crystal & symmetry & system & theory & remark & result & measured \\
\hline
Rb$_{2}$Ca$_{2}$SbBi & P4mm, no. 99 & [100] axis strained uniaxially by -3% & LDA (VWN) & - & calculated E$_{g}$^dir 1.042 eV & - \\
Y$_{2}$Cu$_{2}$Sn$_{2}$Se$_{5}$S & P1, no. 1 & - & r2SCAN & - & formation energy -1.12 eV atom⁻¹ & - \\
Sc-Au-In compound Sc$_{2}$AuIn & P4/mmm, no. 123 & at 1 GPa & r2SCAN & doubtful & mean carrier speed at the Fermi energy 3.830 10⁵ m/s & - \\
Sn$_{3}$Ge$_{3}$S$_{2}$Te$_{4}$ & Cm, no. 8 & - & AM05 & doubtful: the cells may differ in a second way, such as a distortion that only some of them made, so their differences needn't come from the stated change & calculated E$_{gap}$ 0.23 eV & - \\
GaIn$_{2}$B$_{2}$As$_{5}$ & Cm, no. 8 & - & DD-RSH-CAM & - & calculated E$_{gap}$ 0.67 eV & - \\
Mg3AlB8 & P6/mmm & - & OFR2 & - & formation energy -0.17 eV atom⁻¹ & - \\
MgZnO2 & P4/nmm & -1% biaxial strain in the (001) plane & rigid-ion Morse (force field) & - & E$_{strained}$ − E$_{unstrained}$ 2.041 meV per atom; mean in-plane stress σ$_{∥}$ (positive = tensile) -3.615 GPa & - \\
silver antimonide (AgSb$_{3}$) & R-3m, no. 166 & - & optB88-vdW & - & mean density of states in a window of roughly ±0.2 eV centred on E$_{F}$ 0.552 states/eV per atom; mean carrier speed at the Fermi energy 9.387 10⁵ m/s & - \\
calcium lead fluoride (CaPb$_{2}$F$_{6}$) & Immm, no. 71 & keeping the SrPb$_{2}$F$_{6}$ lattice & r2SCAN & - & static relative permittivity 29.3 & - \\
Ba3Sr & P-6m2 & - & vdW-DF3-opt1 & - & volume 55.1 Å^3/atom & - \\
2H-VS$_{2}$ & P6$_{3}$/mmc, no. 194 & - & rVV10 & without LO-TO splitting & highest optical phonon frequency at Γ 403 1/cm & VS2 (P-3m1): highest zone-centre phonon 390 cm⁻¹ (powder, 5 K, far-infrared absorption in a CsI pellet) \\
antiperovskite Mn$_{3}$PtN & - & - & PBEsol & not the ground state & formation energy -0.31 eV atom⁻¹ & - \\
Mn-Co-Ga compound Mn$_{2}$CoGa & F-43m, no. 216 & +1.6% (111) biaxial strain & r2SCAN & - & mean density of states in a window of roughly ±0.2 eV centred on E$_{F}$ 0.339 states/eV per atom; mean carrier speed at the Fermi energy 5.261 10⁵ m/s; spin polarization P close to the Fermi level 28.00 %; maximum site-projected spin moment 3.691 Bohr magnetons; E$_{strained}$ − E$_{unstrained}$ 6.713 meV per atom; mean in-plane stress σ$_{∥}$ (positive = tensile) 5.135 GPa & - \\
scandium telluride (ScTe) & P6$_{3}$/mmc, no. 194 & - & MS2 & - & volume 25.0 Å^3/atom & volume 24.71 Å³/atom (293 K, diffraction) \\
ScPt2Al3 & P6/mmm & on the lattice of YPt2Al3 & PET-OMAD-S (machine-learned potential) & without LO-TO splitting & highest optical phonon frequency at Γ 470 1/cm & - \\
Al$_{3}$PAs$_{2}$ & P3m1, no. 156 & [1-100] axis strained uniaxially by +2% & r2SCAN & - & ⟨ε$_{⊥}$⟩ -0.472 % & - \\